Task: estimate the TPSS result for CoCu3 (Pm-3m).
Answer: calculated VBM–CBM gap 0.00 eV

Task: estimate the HSE06@PBE result for Bi₃SbTe₆ (Cm, No. 8).
Answer: calculated VBM–CBM gap 0.67 eV

Task: estimate the PBE+D3(BJ) result for ScSbSTe₂ (R3m, No. 160).
Answer: calculated VBM–CBM gap 0.00 eV

Q: What does revPBE+D3(BJ) give for Ca12BiP2Sb3O3 (Fmm2)?
A: The calculated VBM–CBM gap is 1.03 eV.

Q: What does r2SCAN give for the (001) surface plane of erlichmanite (osmium disulfide) (film 11.2 angstroms in thickness)?
A: The calculated VBM–CBM gap is 0.69 eV.
In experiments on bulk OsS2 (pyrite, Pa-3), the optical gap is 2.0 eV (polycrystal).

Task: estimate the RPBE+D3 result for cubic BaSnO3 (Pm-3m).
Answer: calculated VBM–CBM gap 0.26 eV
In experiments on it, the band gap is 3.0 eV (perovskite, approximate).

Q: What does AM05 give for marcasite-type ruthenium diarsenide?
A: The calculated VBM–CBM gap is 0.45 eV.
Experiment gives it an optical gap of 0.8 eV (powder, 295 K, approximate, diffuse reflectance).

Task: estimate the PBE+D3(BJ) result for ordered In₀.₇₅Ga₀.₂₅Se₀.₇₅S₀.₂₅ (Pm, No. 6).
Answer: calculated VBM–CBM gap 0.47 eV

Q: What does HSE03 give for ordered Mg₀.₅Zn₀.₅O(112̄0) surface (R3m, No. 160) (film 6.5 angstroms in thickness)?
A: The calculated VBM–CBM gap is 3.27 eV.
In the lab, Mg0.5Zn0.5O (alloy) shows a band gap of 4.5 eV (film).

Q: What does AM05 give for the (001) surface plane of Ag₂CuAl₂ intermetallic (Immm, No. 71) (film 20.4 angstroms in thickness)?
A: The calculated VBM–CBM gap is 0.00 eV.

Q: What does PBEsol give for GaAl₂AsSb₂(100) surface (Imm2, No. 44) (film 6.4 angstroms in thickness) (remark: doubtful: the gap is so narrow that the bands may be crossed or inverted)?
A: The calculated VBM–CBM gap is 0.07 eV.

Task: estimate the LAK result for the (010) surface of In2AlPSb2 (Imm2) (11.0 Å film).
Answer: calculated VBM–CBM gap 0.64 eV

Q: What does mBJ give for SnSiGeN₄ (P2₁/m, No. 11)?
A: The calculated VBM–CBM gap is 2.86 eV.

Task: estimate the HSEsol result for a nanosheet of Bi₂GaSbS₆.
Answer: calculated VBM–CBM gap 1.47 eV

Task: estimate the HSEsol result for tetragonal rutile tin dioxide.
Answer: calculated VBM–CBM gap 2.67 eV
When it is measured, the band gap is 3.54 eV (tetragonal, 300 K).

Task: estimate the GW (G0W0 from PBEsol) result for gallium aluminum arsenide (Ga₂AlAs₃) (Cc, No. 9).
Answer: calculated VBM–CBM gap 1.58 eV

Q: What does PBE give for YScTa2O8 (P1)?
A: The calculated VBM–CBM gap is 3.57 eV.

Task: estimate the HSE06@PBE result for In₃Al₃P₅As (P1, No. 1).
Answer: calculated VBM–CBM gap 1.97 eV

Task: estimate the PBEsol result for a thin film exposing the (0001) face of tantalum digermanide (thickness t ≈ 11 Å).
Answer: calculated VBM–CBM gap 0.00 eV

Q: What does HSE06@PBE give for calcium zinc fluoride (CaZnF₄) (I4₁/a, No. 88)?
A: The calculated VBM–CBM gap is 7.46 eV.

Task: estimate the PBEsol result for aluminum gallium magnesium oxide (AlGaMgO₄) (R3m, No. 160).
Answer: calculated VBM–CBM gap 2.93 eV

Q: What does PW91 give for Ti3VWSi3 (P6322)?
A: The calculated VBM–CBM gap is 0.00 eV.

Q: What does LDA give for the (010) surface plane of gallium aluminum phosphide (GaAl₂P₃) (Imm2, No. 44) (film 17.4 angstroms in thickness)?
A: The calculated VBM–CBM gap is 1.08 eV.

Task: estimate the HSE06@PBE result for the (11-20) surface of Ca3SSe2 (P-6m2) (10.2 Å film).
Answer: calculated VBM–CBM gap 3.15 eV

Q: What does HSE06@PBE give for ordered GeS₀.₅Se₀.₅ (Pmc2₁, No. 26)?
A: The calculated VBM–CBM gap is 1.35 eV.
Measurements on GeS0.5Se0.5 (alloy, Pnma) find a band gap of 1.28 eV (optical absorption).

Q: What does LDA give for ordered InSb₀.₅As₀.₂₅P₀.₂₅ (P4̄2m, No. 111)?
A: The calculated VBM–CBM gap is 0.00 eV.

Q: What does HSEsol give for barium titanium tin oxide (Ba₂TiSnO₆) (Fm3̄m, No. 225)?
A: The calculated VBM–CBM gap is 4.52 eV.

Q: What does rev-vdW-DF2 give for a nanosheet of tin telluride (R3̄m, No. 166) (1-layer)?
A: The calculated VBM–CBM gap is 0.66 eV.
As measured, SnTe (ferroelectric distorted rock salt, 1 unit cell thick, Fm-3m) has a band gap of 1.5 eV (few layers, film, 0.63 nm, (001) face, 4.7 K, scanning tunneling spectroscopy).

Q: What does PBE+D3(BJ) give for ordered Ge₀.₅Si₀.₅O₂ (I4̄, No. 82)?
A: The calculated VBM–CBM gap is 4.92 eV.

Q: What does PBE give for nickel(II) sulfide(001) surface (Fm3̄m, No. 225) (film 14.0 angstroms in thickness)?
A: The calculated VBM–CBM gap is 0.00 eV.
As measured, bulk NiS (hexagonal NiAs-type, low-temperature phase, P63/mmc) has a band gap of 0.15 eV (single crystal, optical reflectivity).

Q: What does HSE06+D3(BJ) give for aluminum indium nitride (Al₂InN₃) (Cmc2₁, No. 36)?
A: The calculated VBM–CBM gap is 3.37 eV.

Task: estimate the PBE0 result for α-PbO2-type titanium dioxide(100) surface (film 6.8 angstroms in thickness).
Answer: calculated VBM–CBM gap 4.94 eV
Experimentally, TiO2 (Pbcn) has a band gap of 3.18 eV (powder, nanostructure, valence-loss EELS and UV-VIS diffuse reflectance).